Calculated properties

AlB2-type tantalum diboride in P6/mmm, +1.2% biaxial strain parallel to (10$\bar{1}$0) by SCAN => volume 9.2 Å³ per atom [observed: unstrained TaB2 (P6/mmm): volume 8.93 Å³/atom (diffraction)]